BaGd₂O₄ [Fd3̄m] by r²SCAN → mean atomic volume 18 A^3/atom
FeCl₂ [C2/m] by r²SCAN+U+rVV10 → mean atomic volume 22 A^3/atom [observed: FeCl2 (R-3m): volume 21.91 Å³/atom (diffraction)]